* MgWCl₆ (R3̄): DFT-PBEsol atomic volume 22 Å³ per atom
* Cd3Zn2Se2Te3 (R3m): hybrid DFT (HSE06) atomic volume 30 Å³ per atom
* WC-type hafnium monosulfide, (112̄0)-plane biaxial strain: +1.2%: PET-MAD-S 1.6 (machine-learned potential) atomic volume 17 Å³ per atom
* ordered In₁.₅Al₀.₅Se₃ (R3), (0001)-plane biaxial strain: +1.5%: SevenNet-0 (machine-learned potential) atomic volume 26 Å³ per atom
* ScZr2Ga6 (P6/mmm): DFT (r2SCAN) atomic volume 18 Å³ per atom
* GaB₂NAs₂ (P3m1), at 3 gigapascals: PET-OMat-S (machine-learned potential) atomic volume 13 Å³ per atom
* V₂CoSi₂ (Immm): hybrid DFT (HSE06) atomic volume 12 Å³ per atom
* Sr₂CaInN (P4/mmm): HSE12s atomic volume 28 Å³ per atom
* CaGa₂Se₄ (calcium selenogallate) (I422): PET-OMAD-S (machine-learned potential) atomic volume 24 Å³ per atom [measured: CaGa2Se4 (Fddd): volume = 25.00 Å³/atom (diffraction)]
* ordered In₀.₅Ga₀.₅P (Cm): HISS atomic volume 22 Å³ per atom
* ordered In₀.₇₅Al₀.₂₅Sb (P4̄m2): PET-OMat-S (machine-learned potential) atomic volume 35 Å³ per atom
* Ag₅Cu₄ (I4/mmm): r2SCAN+rVV10+SOC atomic volume 14 Å³ per atom
* Ni₅In (Cmmm): DFT-PBEsol atomic volume 12 Å³ per atom
* CuAlSeS (Cm): DFT (r2SCAN) atomic volume 20 Å³ per atom
* Mg₂La₄TlGaN₂ (I4/mmm): DFT (r2SCAN) atomic volume 23 Å³ per atom
* 3R graphite (carbon), at 3 gigapascals: rev-vdW-DF2 atomic volume 8 Å³ per atom [measured: C (R-3m) at ambient pressure: volume = 8.74 Å³/atom (diffraction)]